HfVO4 [C2/m], +1.6% biaxial strain in the (001) plane by DFT-r2SCAN -> net moment 0.17 μB/atom
SnFeNbLi [F-43m], -0.5% biaxial strain in the (001) plane by DFT-PBEsol -> volume 14.0 Å³/atom
Sn4PdSr [Cmcm] by PET-OMAD-S (machine-learned potential) -> energy of formation -0.52 eV/atom
In2AlPAs2 [Pm], +2% uniaxial strain along [001] by DFT-PBEsol (remark: doubtful: the gap is so narrow that the bands may be inverted) -> hole mass (harmonic mean over directions) 0.069 m_e
Cu2ZnSnS4 [Ama2], +1.6% uniaxial strain along [100] by DFT-PBEsol -> reflectance at 589 nm 25.04 %, refractive index at 589 nm 2.776, extinction coefficient at 589 nm 0.746, refractive index at 193 nm 2.135, extinction coefficient at 193 nm 2.113; vs observed: unstrained Cu2ZnSnS4 (I-4): refractive index 1.912 (at 193.7 nm, 300 K, spectroscopic ellipsometry)
Mg7S2Se2Te3 [R3m], -2.25% biaxial strain in the (11-20) plane, other dimensions held by PET-OMAD-S (machine-learned potential) -> energy relative to the unstrained cell 8.750 meV/atom, mean in-plane stress, positive in tension -2.313 GPa
RaO [P63/mmc] by DD-r2SCANH -> calculated band gap 4.04 eV
MoWSn2S8 [P3m1], -0.5% uniaxial strain along [1-100] by MACE-MPA-0+D3(BJ) (machine-learned potential) (remark: doubtful) -> volume 19.4 Å³/atom
Tl2AsBi [I-42d], on the lattice of In2AsBi by DFT-r2SCAN -> mean distance to the nearest neighbour 2.729 Å, mean distance from the Tl site to its 4 nearest neighbours 2.787 Å
CdTeMoO6 [P-421m], +3% uniaxial strain along [110], other dimensions held by PBE0 -> calculated band gap 5.08 eV; vs observed: unstrained CdTeMoO6 (tetragonal, P-421m): band gap 3.59 eV
InGa3N2As2 [R3m] by SevenNet-0 (machine-learned potential) -> elastic constant C11 44.28 GPa, elastic constant C12 45.60 GPa, elastic constant C13 46.73 GPa, elastic constant C33 112.7 GPa, elastic constant C44 7.11 GPa
AlGaNb2O8 [Cm] by DFT-PBEsol -> volume 12.1 Å³/atom
InBN2 [P3m1], on the lattice of GaBN2 by GW (G₀W₀@HSE06) -> calculated band gap 3.11 eV
AlAuAg2Sc4 [R-3m] by DFT-r2SCAN -> density 6.526 g/cm³, mean distance to the nearest neighbour 2.886 Å, lattice constant a 4.810 Å, lattice constant c 23.60 Å, mean distance from the Au site to its 8 nearest neighbours 2.913 Å
RhV [Cmmm], -2.25% uniaxial strain along [010] by DFT-PBEsol -> volume 13.1 Å³/atom; vs observed: unstrained RhV (P4/mmm): volume 13.58 Å³/atom (diffraction)
ordered Sc0.75Al0.25N [R-3m] by optB88-vdW -> energy relative to the P2/m order -35.77 meV/atom
V2HfC2 [C2] by PET-OMAD-S (machine-learned potential) -> energy of formation -0.58 eV/atom
MoZrHfSe6 [R3] by HSE06+D3(BJ) (remark: doubtful: it includes the strain energy of another functional's geometry) -> energy of formation -1.12 eV/atom
PbPtTi [F-43m] by AM05 -> Poisson's ratio (Hill average) 0.347, longitudinal speed of sound in a polycrystal 4.077 km/s, transverse speed of sound in a polycrystal 1.972 km/s, elastic Debye temperature 240.6 K
Pb3La4 [R-3] by DFT-HSE06 -> calculated band gap 0.00 eV
CuSc2Ge3 [P-6m2] by DFT-HSE06 -> density of states within about 0.2 eV of the Fermi level 0.375 states/eV per atom
L12 Al3U, +2.25% uniaxial strain along [001] by TM (remark: not the ground state) -> volume 19.2 Å³/atom; vs observed: unstrained Al3U (Pm-3m): volume 19.23 Å³/atom (diffraction)
AuF2 [Cmce] by rVV10 (remark: doubtful: a missing or small moment may come from starting with too little spin, or none) -> density of states within about 0.2 eV of the Fermi level 0.532 states/eV per atom
Ni3Ti2 [Cmcm] by SG4 -> density of states within about 0.2 eV of the Fermi level 0.732 states/eV per atom